Formula & Symmetry & System & Functional & Remark & Result & lab value \\
\hline
orthorhombic NiPt₂Si & Fmmm & - & PBEsol+DMFT & - & largest long-lived d-shell local moment in the paramagnetic state 0.085 μB; max. d-shell μ_inst 0.997 μB; mass enhancement factor 1.229 & - \\
triclinic AlCdGaSSe₂Te & P1 & - & TPSSh & - & calculated minimum direct band gap 2.259 eV & - \\
monoclinic GeMnSe₄ & C2/m & in the MnGeS₄ lattice & r2SCAN meta-GGA & - & net magnetization 0.47 μ_B/atom & - \\
triclinic C₁₀H₃Br₂Cl₂IN₂ & P1 & - & rVV10 & doubtful & directional harmonic mean hole mass ⟨1/m_h*⟩⁻¹ 5.793 m_e & - \\
C10H8N2S2 & P21/c & at 1.5 GPa & LC-ωPBE & - & calculated minimum direct band gap 8.658 eV & - \\
orthorhombic AgAu₄Cd₂In₆Y₄Zn & Imm2 & - & r2SCAN+rVV10 & doubtful: it includes the strain energy of another functional's geometry & formation enthalpy -0.55 eV/atom & - \\
monoclinic NiO₄W & P2/c & parallel spins & GGA-PBEsol & - & lattice constant a 4.530 Å; unit-cell edge length b 5.624 Å; unit cell dimension c 4.893 Å; ρ 8.166 g cm⁻³; mean nearest-neighbor separation 1.878 Å & NiO4W (monoclinic wolframite, P2/c): a = 4.599, c = 4.907 Å (diffraction, on the paper's own axes) \\
Zr6GaP2 & P-62m & +3% biaxial strain in the (0001) plane, other dimensions held & GGA-PBEsol & - & DOS within ~0.2 eV of E_F 0.378 states/eV per atom; strain energy E_s 32.60 meV/atom; average of the two in-plane principal stresses (tension taken as positive) 8.766 GPa & - \\
tetragonal GaInRu₄Sc₂ & P4/mmm & - & GGA-PBEsol & - & DOS within ~0.2 eV of E_F 1.158 states/eV per atom & - \\
TiNi2Pt & P4/mmm & +3% biaxial strain in the (001) plane & N12 & - & cell volume per atom 12.9 A^3/atom & - \\
tetragonal Mn₂NiPdPt₂ & P4mm & - & GGA-PBEsol & - & ρ 13.44 g cm⁻³; mean nearest-neighbor separation 2.624 Å; lattice constant a 2.807 Å; unit cell dimension c 10.44 Å; average of the 12 shortest interatomic distances from the Mn site 2.710 Å & - \\
tetragonal AlBNa₂O₄ & I-4 & - & SevenNet-l3i5 (machine-learned potential) & - & cell volume per atom 10.6 A^3/atom & - \\